Computed values

Crystal & Space group & System & Method & Remark & Result & measured \\
\hline
HfMoSn2S8 & C2/m & +0.75% biaxial strain in the (010) plane & PBEsol+DMFT & - & maximum dynamically screened moment of a d shell in the paramagnetic state 1.212 μB; maximum equal-time d-shell moment 2.057 μB & - \\
SrMgF4 & I4_1/a & - & HISS & doubtful: the cell is unstable against strain in DFT & elastic stiffness coefficient c11 104.0 GPa; elastic stiffness coefficient c12 58.93 GPa; elastic stiffness coefficient c13 38.75 GPa; elastic stiffness coefficient c33 95.19 GPa; elastic stiffness coefficient c44 22.70 GPa & - \\
LaPO3 & R3m & - & AM05 & - & directionally averaged hole effective mass (harmonic mean) 1.423 mₑ & - \\
MgSc2Rh & P4mm & at 6 GPa & HISS & - & lowest zone-center optical phonon frequency (negative if imaginary) 149.8 1/cm & - \\
Sr2SeH2 & I4/mmm & on the lattice of Sr2TeH2 & MS2 & - & computed minimum direct band gap 2.739 eV & - \\
1T-TaS2 & - & +2.4% biaxial strain in the (0001) plane, other dimensions held & rVV10 & - & lowest zone-center optical phonon frequency (negative if imaginary) 183.6 1/cm & - \\
Y2TiMoO8 & I-4 & - & HSE06 & - & computed E_gap 3.96 eV & - \\
SnSiO4 & I4_1/a & - & HSE06 & - & computed minimum direct band gap 4.020 eV & - \\
NaBiF6 & R-3 & - & PBEsol & - & G_Hill 7.09 GPa; VRH-averaged elastic modulus E 16.08 GPa; elastic stiffness coefficient c11 14.11 GPa; elastic stiffness coefficient c12 -1.84 GPa; elastic stiffness coefficient c13 8.07 GPa & - \\
In2NP & P3m1 & +0.75% biaxial strain in the (0001) plane & LAK & - & strain energy per atom 0.905 meV atom⁻¹; average of the two in-plane principal stresses (tension taken as positive) 1.154 GPa & - \\
KInS & Pnma & - & PET-OMAD-S (machine-learned potential) & - & ΔH_f -0.58 eV/atom & - \\
Ag3SO4F & P-43m & - & HISS & - & computed E_gap 3.55 eV & - \\
Mg2FeH6 & Fm-3m & at 10 GPa & PBEsol & - & compression modulus 122 GPa & Mg2FeH6 (Fm-3m): bulk modulus 75.4 GPa (powder, high-pressure synchrotron X-ray diffraction) \\
Y4GaPS2 & P2/m & - & rev-vdW-DF2 & - & density of states N(E) averaged over approximately E_F ± 0.2 eV 0.277 states/eV per atom & - \\
Ga2AlPSb2 & Imm2 & - & PET-OMAD-S (machine-learned potential) & - & θ_D^el 286.2 K & - \\
BaSrBi10 & C2/m & +4.5% shear strain between [010] and [100] & HSE06 & - & density of states N(E) averaged over approximately E_F ± 0.4 eV 0.442 states/eV per atom; τ_shear 0.468 GPa & - \\
RbCoF6 & R-3m & - & r2SCAN+rVV10 & - & net magnetization 0.25 μ_B/atom & - \\
Sr2ZnO3 & Pnma & +1% biaxial strain in the (100) plane & r2SCAN & - & V/N 14.8 A^3/atom & - \\
Li3YP2 & P-3m1 & - & mBEEF & - & m_e* 0.34 mₑ & - \\
InCl2Br & C2/m & - & HSE06+D3 & - & computed E_gap 4.35 eV & - \\
Li2CdGeSe2Te2 & Fmm2 & +2% biaxial strain in the (010) plane & PBEsol+D3 & without LO-TO splitting & highest-frequency Γ mode without LO–TO splitting 405 1/cm & - \\
HfZr3C4 & Pm-3m & - & r2SCAN & - & density of states N(E) averaged over approximately E_F ± 0.2 eV 0.122 states/eV per atom & - \\
La2Mn2O3S2 & I4/mmm & - & PET-OMat-S (machine-learned potential) & not the ground state & compression modulus 79 GPa & - \\
BeO & F-43m & +1% biaxial strain in the (110) plane & MS2 & - & strain energy per atom 2.029 meV atom⁻¹; average of the two in-plane principal stresses (tension taken as positive) 5.279 GPa & - \\